Simulation summary

m-LaNbO$_{4}$ by revPBE => volume 14.8 Å³/atom; vs measured: volume = 13.85 Å³/atom (diffraction)
tetragonal PbTiO$_{3}$ by DFT (LDA) => volume 12.1 Å³/atom; vs measured: volume = 12.63 Å³/atom (diffraction)